Within r²SCAN+D3(BJ), C16H6Cl2N4 (space group P21/c) (at 4 GPa) is found to have a volume of 9.4 Å³/atom. In experiments on C16H6Cl2N4 (P21/c) at ambient pressure, the volume is 11.69 Å³/atom (296 K, diffraction).
intermetallic CoVAl (space group I4mm) was studied in GGA-PBEsol, where its bulk modulus equals 187 GPa.